PET-OMat-S (machine-learned potential) run on Mo3WN4 [P-6m2, hexagonal], under uniaxial strain of -0.8% in the [11-20] direction (remark: without LO-TO splitting) finished: maximum zone-center phonon frequency (no LO-TO splitting) = 610 cm⁻¹
PET-OMAD-S (machine-learned potential) run on Zr2O [P-3m1, trigonal] finished: shear modulus (VRH average) = 80.33 GPa, modulus of elasticity (Hill average) = 206.5 GPa, C11 = 279.5 GPa, C12 = 84.02 GPa, C13 = 109.6 GPa, C33 = 276.8 GPa
OFR2 run on Ga4AsSb3 [Pmm2, orthorhombic] finished: formation enthalpy = -0.2 eV per atom
TM run on LuC3O6H3 [R3m] finished: calculated band gap = 4.1 eV
HSE06 hybrid DFT run on TiRh2In [P4/mmm, tetragonal] (remark: without LO-TO splitting) finished: maximum zone-center phonon frequency (no LO-TO splitting) = 280 cm⁻¹
DFT-LDA run on LaTi3 [Cmmm], on the lattice of LaSc3 finished: calculated band gap = 0.0 eV
r2SCAN meta-GGA run on Y4Hf3ZrSb4 [C2/m, monoclinic] finished: formation enthalpy = -0.9 eV per atom
DFT (PBEsol) run on Zr5TaC2N4 [P-6m2, hexagonal] finished: lowest zone-center optical phonon frequency (negative if imaginary) = 74.67 cm⁻¹, phonon-limited in-plane resistivity ρ_ab at 300 K = 26.83 uOhm cm, phonon contribution to the c-axis resistivity at 300 K = 19.97 uOhm cm, EPC constant λ = 0.346, average distance an electron travels between collisions at 300 K = 9.493 nm
DFT (PBEsol) run on Y2PtAg [Amm2, orthorhombic] finished: density of states within about 0.2 eV of the Fermi energy = 0.627 states/eV per atom, average v_F = 4.281 10⁵ m/s, shear modulus (VRH average) = 28.02 GPa, modulus of elasticity (Hill average) = 76.30 GPa, direction-averaged Drude plasma frequency = 3.991 eV, directionally averaged resistivity–mean free path product = 15.99 10⁻¹⁶ Ω m²
DFT (PBEsol) run on BaSrPBr [R3m, rhombohedral] finished: C33 = 56.32 GPa, C44 = 11.78 GPa, Poisson's ratio ν_H in the Hill approximation = 0.283, longitudinal wave velocity of the polycrystalline aggregate = 3.462 km/s, transverse wave speed c_T in a polycrystalline solid = 1.905 km/s, Debye temperature from elastic constants = 196.5 K
r2SCAN meta-GGA run on YAg2GaS4 [I-4, tetragonal] finished: electron band mass = 0.31 mₑ
r2SCAN+rVV10 run on MnZrF6 [R-3, rhombohedral] finished: largest single-site spin moment (m_max) = 4.442 μB
PET-MAD-S 1.6 (machine-learned potential) run on W2Ta2Si7Ge [I4mm, tetragonal] finished: shear modulus (VRH average) = 153.3 GPa, modulus of elasticity (Hill average) = 356.6 GPa, C11 = 378.7 GPa, C12 = 40.73 GPa, C13 = 81.12 GPa, C33 = 432.2 GPa
r2SCAN meta-GGA run on CdSnBr6 [R-3, rhombohedral] finished: low-frequency dielectric constant = 14
SCAN+rVV10 run on TiZn2 [P-62m, hexagonal] finished: volume = 14 Å^3/atom [experiment: TiZn2 (P63/mmc): volume 15.19 Å³/atom (diffraction)]
r2SCAN meta-GGA run on YNbN2 [P6_3/mmc, hexagonal] (remark: doubtful: the gap is so narrow that the bands may be crossed or inverted) finished: calculated band gap = 0.1 eV
MACE-MPA-0 (machine-learned potential) run on Mg2CaBN3 [P6_3/mmc, hexagonal], -0.5% (0001) biaxial strain (remark: without LO-TO splitting) finished: maximum zone-center phonon frequency (no LO-TO splitting) = 1780 cm⁻¹
r2SCAN meta-GGA run on Y3Ru2In [P4/mmm, tetragonal] finished: volume = 22 Å^3/atom
AM05 run on Mg2ZnO3 [Immm, orthorhombic], under uniaxial strain of +0.8% in the [001] direction finished: calculated minimum direct band gap = 3.517 eV
DFT (PBEsol) run on GeSi3C3Sn [Cm] finished: volume = 14 Å^3/atom
DFT (PBEsol) run on Sc2ZrO [P6_3/mmc, hexagonal] finished: cell length a = 3.146 angstrom, lattice parameter c = 15.68 angstrom, ρ = 4.870 g/cm³, mean NN distance = 2.448 angstrom
HSE06 hybrid DFT run on Ca4Ru [Pm-3m, cubic] finished: density of states within about 0.2 eV of the Fermi energy = 0.531 states/eV per atom, shear modulus (VRH average) = 15.28 GPa, modulus of elasticity (Hill average) = 39.06 GPa, C11 = 61.02 GPa, C12 = 13.47 GPa, C44 = 11.28 GPa
r2SCAN meta-GGA run on CsMgZn3As3 [Pmm2] finished: lowest zone-center optical phonon frequency (negative if imaginary) = 44.29 cm⁻¹
HSE06 hybrid DFT run on WAlO4 [Cmmm], +3.6% biaxial strain in the (010) plane finished: volume = 10 Å^3/atom [experiment: unstrained WAlO4 (C2/m): volume 9.78 Å³/atom (diffraction)]